| Compound | Symmetry | System | Method | Result | experiment |
|---|---|---|---|---|---|
| honeycomb IrNa<sub>2</sub>O<sub>3</sub> | - | - | PBE0 | average volume per atom 11.2 Å³/atom | - |
| CuGeLa<sub>3</sub>Se<sub>7</sub> | P6<sub>3</sub> | - | BLYP | unit cell dimension a 11.003 Å; lattice constant c 6.427 Å | a = 10.62 Å (hexagonal) |
| LuMnO3 | P63cm | - | rVV10 | c<sub>33</sub> 333 GPa; c<sub>44</sub> 92.6 GPa; c<sub>66</sub> 54.7 GPa | - |
| C15 Co<sub>2</sub>Zr | Fd-3m | - | BEEF-vdW | formation enthalpy -0.29 eV/atom | formation enthalpy -107 kJ/mol, or -0.371 eV/atom (298 K, direct synthesis calorimetry) |
| Au<sub>2</sub>V | Cmcm | - | OFR2 | μ<sub>spin</sub>(V) 1.96 μ_B | - |
| ZnCo2O4 | Fd-3m | - | DFT (r2SCAN) | calculated band gap E<sub>g</sub> 1.67 eV | ZnCo2O4 (Fd-3m): optical gap 2.26 eV (film, optical transmission) |
| ClInS<sub>4</sub>Sb<sub>2</sub> | C2/m | - | DFT (r2SCAN) | average volume per atom 25.2 Å³/atom | volume 24.32 Å³/atom (293 K, diffraction) |
| ClMoNa<sub>3</sub>O<sub>4</sub> | P4/nmm | structure relaxed at the r²SCAN level | r²SCAN0 | calculated band gap E<sub>g</sub> 6.96 eV | - |